With hybrid DFT (HSE06), we obtain for tetragonal AgHg₂AlTe₄ (space group I4̄) a theoretical band gap of 0.92 eV.
With DFT (r2SCAN), we obtain for cubic LaCu₃Ru₄O₁₂ (space group Im3̄) a magnetization M of 0.20 μ_B/atom.
With DFT (r2SCAN), we obtain for rhombohedral Ca₄N₂ClF (space group R3̄m) an average volume per atom of 17.1 Å³ per atom.
With DFT (r2SCAN), we obtain for tetragonal Ti₃Ir₃Al₂ (space group P4/mmm) a shear modulus G of 102 GPa and a tensile modulus of 261 GPa.
Calculations on Fe6CoGe (space group R-3m) with DFT (r2SCAN) yield a B0 of 178 GPa.
Calculations on cubic K₃GaF₆ (space group Fm3̄m) with AFQMC on cohesion (against r²SCAN) yield an auxiliary-field quantum Monte Carlo correction to the cohesive energy of 0.00 eV atom⁻¹.
Calculations on cubic NaTl₃F₆ (space group Fm3̄m) with DFT (r2SCAN) yield an average volume per atom of 16.9 Å³ per atom.
With DFT (r2SCAN), we obtain for hexagonal MnZnGa (space group P6₃/mmc) an average volume per atom of 14.6 Å³ per atom.
With r²SCAN+rVV10, we obtain for orthorhombic Ba₄MgSi₂N₆ (space group Fddd) a shear modulus G of 32 GPa and a tensile modulus of 86 GPa.
Calculations on trigonal AlSiCN (space group P3m1) with AFQMC on cohesion (with the RPA's size correction) yield an auxiliary-field QMC cohesive energy E_coh of 6.128 eV atom⁻¹ and a relative correlation contribution to the cohesive energy of 32 %.
With DFT (r2SCAN), we obtain for the orthorhombic Mn₃Fe₅(010) surface (space group Cmmm) an E_surf of 2.25 J m-2.
With DFT (r2SCAN), we obtain for Bi2Ge3Se6 (space group R3m) a volumetric mass density of 6.29 g/cm^3, a formation energy with respect to competing phases of 86 meV/atom, a cohesive energy of 3.09 eV atom⁻¹ and a DOS at EF of 0.17 per eV per atom.
With r²SCAN+rVV10, we obtain for C4O2S4 (space group P21/c) an average volume per atom of 16.4 Å³ per atom. Experimentally, it has a volume of 17.27 Å³/atom (293 K, diffraction).
Calculations on orthorhombic CoHPO₃·H₂O (space group Pca2₁) with derived from the RPA on the spins' coupling (on r²SCAN+U's orbitals) (remark: too small to rank the orders) yield a RPA energy of the ferromagnetic state relative to the most stable antiparallel order of 0.0 meV per magnetic atom.
With the filling of voids (a learned potential's choice of filling), we obtain for Y3Al3V2O12 (space group Ia-3d) a lithium atoms accommodated per host formula unit of 0.5.
Calculations on the (111) surface of MoP2 (space group Cmc21) with DFT (r2SCAN) yield an E_surf of 1.65 J m-2.